First-principles data

ordered Sc0.5In0.5N (P3m1, no. 156) by r2SCAN → calculated energy band gap 1.79 eV
GaSb by PBEsol on HSE06 bands with spin–orbit coupling → isotropically averaged electron mobility μ_e at 300 K 34300 cm2/V·s, electron mobility at 300 K averaged over directions in the strained plane 34300 cm2/V·s, electron mobility μ_e normal to the strain plane at 300 K 34300 cm2/V·s, directionally averaged hole mobility at 300 K 934.8 cm2/V·s, mean in-plane hole mobility at 300 K (plane of strain) 934.8 cm2/V·s, hole mobility perpendicular to the strained plane at 300 K 934.8 cm2/V·s; vs expt.: electron mobility = 3000 cm²/(V s) (300 K, handbook's upper value for pure samples), hole mobility = 0.085 m²/(V s) (300 K, pure)
hcp Mg (P63/mmc, no. 194) by PBEsol → density of states within about 0.4 eV of the Fermi energy 0.394 states/eV per atom, Drude ħω_p (rms average over x, y and z) 7.740 eV, free-carrier plasma energy in the ab plane 7.516 eV, intraband plasma frequency ω_p (E ∥ c) 8.168 eV, directionally averaged resistivity–mean free path product 9.566 10⁻¹⁶ Ω m², basal-plane ρλ 9.908 10⁻¹⁶ Ω m²
wurtzite ZnO (P63mc), at 4 GPa by PBEsol → cell volume per atom 11.6 Å³ per atom; vs expt.: ZnO (P63mc) at ambient pressure: volume = 11.90 Å³/atom (298 K, diffraction)